- Cs2MnBr6 (Fm-3m): hybrid DFT (HSE06) conduction-band effective mass 0.69 m_0
- V2Ba3O8 (#166), chromium-for-vanadium substitution, 1 out of 4: DD-PBE0 (remark: doubtful: the run may have ended in a false, metastable or unconverged electronic or spin state) calculated width of the largest electronic gap close to E_F 2.161 eV; vs observed: undoped V2Ba3O8 (R-3m): optical gap = 3.57 eV (powder, diffuse reflectance edge)
- Ga4N3As (#8): r2SCAN+SOC DOS near E_F (about ±0.4 eV) 0.053 states/eV per atom
- In5Sr (#191), (10-10) slab, t_film = 4.5 Å: DFT (r2SCAN) (remark: doubtful) work function φ 4.18 eV
- AuPtFe2 (#123): PBEsol+SOC magnetization M 1.53 Bohr magnetons per atom
- MoW3S2Se6 (#8): r2SCAN+D3(BJ) unit-cell parameter a 6.523 Å, cell length b 25.91 Å, unit-cell parameter c 3.264 Å
- PdRuZr4 (#123), neutral vacancy on the zirconium sublattice (13-fold site), 24-atom cell, chemical potentials of the pure elements: rVV10 (remark: doubtful: it includes the strain energy of another functional's geometry) ΔE_f 3.56 eV
- PtSn3S4Se4 (#1), neutral selenium on the tin site (site 2 of 3), 24-atom cell, chemical potentials of the pure elements: DFT-LDA (remark: doubtful: it includes the strain energy of another functional's geometry) ΔE_f 1.74 eV
- FeTa2K3O9 (#164), neutral vacancy on the tantalum sublattice, 30-atom cell, chemical potentials of the pure elements: DFT (r2SCAN) ΔE_f 16.19 eV
- Sr2TeBr2 (#164), (11-20) slab, t_film = 7.1 Å: hybrid DFT (HSE06) calculated band gap 3.07 eV
- Y8GaTe4S3 (R-3m), P substituting for Te (site 1 of 2), 1 in 8: PET-MAD-S 1.6 (machine-learned potential) substitutional energy -0.27 eV
- Fr5HF4 (#87): DFT (PBEsol) calculated band gap 2.69 eV
- ZnPb3STeSe2 (#38): hybrid DFT (HSE06) (remark: doubtful: it relaxed to a cell whose proportions differ from the given one's by over 8%) conduction-band effective mass 0.30 m_0
- PdNb2S6 (C2/m), Cl substituting for S (site 1 of 3), 1 in 18: DFT-LDA DOS near E_F (about ±0.4 eV) 0.193 states/eV per atom
- Y3Ru2Au (P4/mmm), (110) surface, 7.2 Å film: DFT (PBEsol) surface energy per unit area 1.55 J/m2
- Ba3Pd2Ge4 (C2/m), (110) surface, 11.9 Å film: DFT (r2SCAN) DOS near E_F (about ±0.2 eV) 0.634 states/eV per atom
- Sc5N4 (#166), neutral vacancy on the scandium sublattice (site 1 of 3), 36-atom supercell, N-rich conditions: DFT (PBEsol) ΔE_f 3.06 eV
- D022 Al3V, (100) slab, t_film = 7.5 Å: DFT (PBEsol) calculated band gap 0.00 eV
- Co7Nb3Ti3 (#160), neutral vacancy on the cobalt sublattice (site 3 of 3), 52-atom cell, chemical potentials of the pure elements: r2SCAN+rVV10 (remark: doubtful: it includes the strain energy of another functional's geometry) ΔE_f 2.25 eV
- GaZnAgS3 (#8), (010) slab, t_film = 5.7 Å: DFT (r2SCAN) EA 3.90 eV
- GaNi2Sc2Si (#12): hybrid DFT (HSE06) DOS near E_F (about ±0.4 eV) 0.496 states/eV per atom, energy relative to the composition-weighted average of ScNiGa and ScNiSi in their Imma forms 9.432 meV per atom
- Ag2Pd3S (#213), neutral sulfur on the palladium site, 24-atom cell, chemical potentials of the pure elements: MACE-MPA-0 (machine-learned potential) ΔE_f 1.15 eV
- SrGaTaO5 (C2/c): hybrid DFT (HSE06) calculated band gap 5.22 eV
- Al3GaBAs5 (#160), (11-20) slab, t_film = 5.8 Å: MS-PBEl ionisation energy 4.75 eV